Q: What does HISS give for a substitutional iron impurity at the germanium site (FeGe) in GeAs₂Te₄ in No. 166 (25% Fe)?
A: The computed maximum gap around the Fermi energy is 0.696 eV, the computed HOMO-LUMO energy gap ΔEHL is 0.696 eV, the net spin magnetic moment per cell is 4 μ_B and the largest single-site spin moment (m_max) is 3.592 μ_B.

Task: estimate the HSE06 result for SrCa₅Te₆ in No. 12.
Answer: computed maximum gap around the Fermi energy 2.352 eV and computed HOMO-LUMO energy gap ΔEHL 2.352 eV

Task: estimate the HSE06 result for Al3As2Sb in P1.
Answer: computed maximum gap around the Fermi energy 1.645 eV and computed HOMO-LUMO energy gap ΔEHL 1.645 eV

Q: What does Hartree-Fock give for chalcopyrite CdSnAs2 in I-42d (remark: doubtful)?
A: The computed maximum gap around the Fermi energy is 5.472 eV and the computed HOMO-LUMO energy gap ΔEHL is 5.472 eV.
Experiment gives it a band gap of 0.26 eV.

Task: estimate the mTASK result for a substitutional tellurium impurity at the sulfur site (TeS) in FrNa₂AsS₄ in No. 121 (1 in 16).
Answer: computed maximum gap around the Fermi energy 2.960 eV and computed HOMO-LUMO energy gap ΔEHL 2.960 eV

Task: estimate the PBEsol+D3 result for a substitutional cadmium impurity at the aluminum site (CdAl) (next to 1 As and 3 P) in Ga₅Al₂P₄As₃ in No. 160 (1 in 6).
Answer: computed maximum gap around the Fermi energy 0.983 eV and computed HOMO-LUMO energy gap ΔEHL 0.000 eV

Task: estimate the r2SCAN result for a neutral sulfur-on-selenium antisite (SSe) in a sheet of Sn₃S₄Se₂ (36-atom cell).
Answer: computed maximum gap around the Fermi energy 1.580 eV and computed HOMO-LUMO energy gap ΔEHL 1.580 eV

Task: estimate the HSE06 result for a neutral boron vacancy (VB) (site 1 of 2) in Cd₃B₂O₆ in No. 2 (44-atom cell).
Answer: computed maximum gap around the Fermi energy 2.462 eV, computed HOMO-LUMO energy gap ΔEHL 2.462 eV, net spin magnetic moment per cell 1 μ_B and largest single-site spin moment (m_max) 0.336 μ_B